L12 LuAl3 by r2SCAN meta-GGA => intrinsic resistivity at 300 K 6.9 μΩ·cm
TiZr3N4 (space group #123), on the lattice of HfZr3N4 by r2SCAN meta-GGA => density of electronic states g(E) within roughly 0.2 eV on either side of the Fermi level 0.384 states/eV per atom
BAl2P3 (space group #119) by DFT (PBEsol) => lowest optical phonon frequency at Γ (imaginary shown as negative) 117.2 cm⁻¹, average lattice thermal conductivity at 300 K 43.79 W m-1 K-1, κL perpendicular to c at 300 K 49.28 W m-1 K-1, direction-averaged lattice contribution to the thermal conductivity at 300 K with every element isotopically pure 44.12 W m-1 K-1
Zn2STe (space group #160) by GLLB-SC => reciprocal of the direction-averaged inverse hole effective mass 0.253 m0
indium monophosphide, -0.5% biaxial strain in the (001) plane by PBE+D3(BJ) => calculated Eg^dir 0.700 eV [measured: unstrained InP (F-43m): band gap 1.35 eV (300 K)]
carborundum (space group #156) by GW (G0W0@PBE) => calculated band gap Eg 1.30 eV [measured: SiC (phase not stated): band gap 2.3 eV (298 K, one of two polymorphs)]
pyrite-type magnesium ditelluride (space group #205) by DFT (PBE) => calculated band gap Eg 1.09 eV
indium mononitride by HSE06 hybrid DFT => calculated Eg^dir 0.728 eV [measured: band gap 0.7 eV (300 K, direct)]
WIr2Ti (space group P4/mmm) by r2SCAN meta-GGA => formation energy per atom -0.57 eV atom⁻¹
ZnO (space group F-43m) by DFT (PBEsol) (remark: without LO-TO splitting) => highest-frequency Γ mode without LO–TO splitting 386 cm⁻¹ [measured: ZnO (P63mc): highest zone-centre phonon 551.7 cm⁻¹ (single crystal, 10 K, inelastic neutron scattering)]
calcium subnitride (space group #166), at 1 GPa by DFT (PBEsol) => density of electronic states g(E) within roughly 0.2 eV on either side of the Fermi level 0.305 states/eV per atom, Fermi-surface average of vF 4.501 10⁵ m/s, unscreened plasma energy averaged over polarisation directions 2.696 eV, Drude plasma frequency for light polarized in the basal plane 3.224 eV, unscreened plasma frequency along c 1.005 eV, orientation-averaged ρλ product 30.72 10⁻¹⁶ Ω m² [measured: Ca2N (R-3m) at ambient pressure: plasma energy 2.78 eV (Drude-Lorentz fit to reflectivity)]
YScN2 (space group #156) by DFT (PBEsol) => mass per unit volume 4.443 g/cm^3, mean nearest-neighbor separation 2.173 angstrom, cell parameter a 3.831 angstrom, lattice parameter c 4.759 angstrom, mean distance between the scandium site and the 4 closest atoms 2.193 angstrom